Ca2IrGaO6 [C2/m], +0.75% biaxial strain in the (010) plane
functional: r²SCAN
cell parameter a: 9.466 angstrom
lattice parameter b: 5.383 angstrom
lattice parameter c: 5.527 angstrom
D_calc: 6.351 g/cc
average nearest-neighbor distance ⟨dNN⟩: 2.044 angstrom
shortest center-to-vertex distance in the Ir coordination polyhedron: 1.973 angstrom

V₃Rh₃Co₂ [Immm]
functional: GGA-PBEsol
total magnetic moment per atom: 0.09 μB/atom

HfAl2F8 [C2/m], +2% biaxial strain in the (010) plane, other dimensions held
functional: r²SCAN
harmonic mean of the directional hole effective masses: 2.111 mₑ
elastic strain energy: 4.619 meV per atom
mean in-plane normal stress in the tension-positive convention: 3.350 GPa

Fe₂GaC [P6̄m2]
functional: HSE
N(E) within ~0.4 eV of EF: 0.258 states/eV per atom
maximum spin magnetic moment on a single atom: 1.963 Bohr magnetons

Fe₄IrIn₅ [P4/mmm]
functional: SevenNet-l3i5 (machine-learned potential)
remark: doubtful: it relaxed to a cell whose proportions differ from the given one's by over 8%
polycrystalline shear modulus in the Voigt-Reuss-Hill approximation: 20.47 GPa
VRH Young's modulus: 58.36 GPa
C11: 130.6 GPa
C12: 129.6 GPa
C13: 125.2 GPa
C33: 169.2 GPa

B₂SbAs [Cm], +1% uniaxial strain along [100]
functional: HSE
cell parameter a: 13.28 angstrom
lattice parameter b: 3.519 angstrom
lattice parameter c: 8.430 angstrom
D_calc: 5.745 g/cc
average nearest-neighbor distance ⟨dNN⟩: 2.121 angstrom
shortest center-to-vertex distance in the As coordination polyhedron: 2.034 angstrom

Fe₃PtNi₂ [P3m1], on the lattice of Ru3PtNi2
functional: HISS
N(E) within ~0.2 eV of EF: 0.334 states/eV per atom
DOS spin polarization near EF: -28.22 %
maximum spin magnetic moment on a single atom: 3.296 Bohr magnetons

Pb5STe2Se2 [Imm2]
functional: HSE
longest Pb–X distance (X = first-shell neighbor): 3.243 angstrom

Zr₃TiC₂In₂ [P3m1]
functional: SOGGA11
formation enthalpy: -0.89 eV/atom

InGa5Te3Se3 [Cm], at 1 GPa
functional: r2SCAN+D3(BJ)
longest Te–X distance (X = first-shell neighbor): 2.806 angstrom
(V − V0)/V0: -4.387 %

Pt₂Al₃ [P3̄m1]
functional: BLYP
formation enthalpy: -1.14 eV/atom
measured: formation enthalpy = -475 kJ/mol (quoted from the de Boer and Pretorius compilations)

Al₅GaPAs₂Sb₃ [Cm]
functional: HSE
theoretical VBM–CBM gap: 1.37 eV

CaCuBi [F4̄3m]
functional: HSE
remark: doubtful: it includes the strain energy of another functional's geometry
total energy with respect to the P63/mmc structure: 31.97 meV per atom

CrP2 [P-6m2]
functional: vdW-DF3-opt1
remark: without LO-TO splitting
highest optical phonon frequency at Γ: 528 1/cm

wurtzite CdS [P63mc], -1% biaxial strain in the (10-10) plane
functional: GGA-PBEsol
remark: doubtful
average high-frequency dielectric constant: 6.268
n_avg (long-wavelength limit, mean over directions): 2.504
measured: unstrained CdS (P63mc): refractive index = 2.5 (visible spectrum); unstrained CdS (wurtzite, P63mc): electronic permittivity = 5.2 (averaged)

HfTiBr6 [Fm-3m]
functional: r²SCAN
remark: not the ground state
cell volume per atom: 36.1 Å^3/atom

Mg₂PbSnTe₄ [P2/m]
functional: TPSS
remark: doubtful: it includes the strain energy of another functional's geometry
formation enthalpy: -0.62 eV/atom

BScN₂ [P3̄m1]
functional: r2SCAN+rVV10
formation enthalpy: -0.96 eV/atom

Au₃InSb₂ [Cmcm], +2% uniaxial strain along [100], other dimensions held
functional: BLYP
theoretical VBM–CBM gap: 0.00 eV

MoNi₂Cu [P4/mmm]
functional: GGA-PBEsol
theoretical VBM–CBM gap: 0.00 eV

Mg5Ni3O8 [R-3m], spins 120° order
functional: HSE
total magnetic moment per atom: 0.00 μB/atom

TiAgSi₂ [P4/nmm]
functional: PET-OMat-S (machine-learned potential)
compression modulus: 118 GPa

Rh4AuSn3 [P4/mmm]
functional: PET-OMat-S (machine-learned potential)
compression modulus: 154 GPa

Pd₃Ni₃GeSi₅ [P4mm], -1.2% uniaxial strain along [110]
functional: SevenNet-l3i5 (machine-learned potential)
remark: doubtful: it relaxed to a cell whose proportions differ from the given one's by over 8%
elastic strain energy: 1.042 meV per atom
stress along the uniaxial loading direction (positive for tension): -2.136 GPa

NiHgF6 [R-3]
functional: GGA-PBEsol
C33: 66.24 GPa
C44: 25.14 GPa
Poisson's ratio (Voigt–Reuss–Hill average): 0.315
longitudinal wave speed cL in a polycrystal: 2.928 km/s
polycrystalline transverse sound velocity: 1.522 km/s
elastic-constant Debye temperature TD: 217.5 K

Ni₂PtAl₃ [P3m1], +1% biaxial strain in the (10-10) plane
functional: r²SCAN
lattice parameter c: 12.21 angstrom
D_calc: 8.040 g/cc
average nearest-neighbor distance ⟨dNN⟩: 2.476 angstrom
shortest center-to-vertex distance in the Ni coordination polyhedron: 2.423 angstrom
longest Ni–X distance (X = first-shell neighbor): 2.799 angstrom
out-of-plane strain normal to (101̄0): -0.943 %

BiAt₃ [R3̄]
functional: rev-vdW-DF2
C33: 18.84 GPa
C44: 6.23 GPa
Poisson's ratio (Voigt–Reuss–Hill average): 0.268

tin dibromide [Pnma], +3% uniaxial strain along [001], other dimensions held
functional: MS1
effective mass of electrons: 0.91 mₑ

BaCd₄GeSi₂ [P4/mmm]
functional: GGA-PBEsol
C33: 88.04 GPa
C44: 36.42 GPa
Poisson's ratio (Voigt–Reuss–Hill average): 0.300
longitudinal wave speed cL in a polycrystal: 3.829 km/s
polycrystalline transverse sound velocity: 2.046 km/s
elastic-constant Debye temperature TD: 239.8 K

trilithium vanadate [C2/m]
functional: GGA-PBEsol
formation enthalpy: -2.29 eV/atom

Cu6InO8 [Fm-3m]
functional: r²SCAN
cell volume per atom: 12.8 Å^3/atom

Ta₂Ir [I4/mmm], +2% uniaxial strain along [001]
functional: WC
N(E) within ~0.2 eV of EF: 0.897 states/eV per atom
avg. Fermi velocity vF: 4.112 10⁵ m/s
elastic strain energy: 5.014 meV per atom
stress along the uniaxial loading direction (positive for tension): 5.219 GPa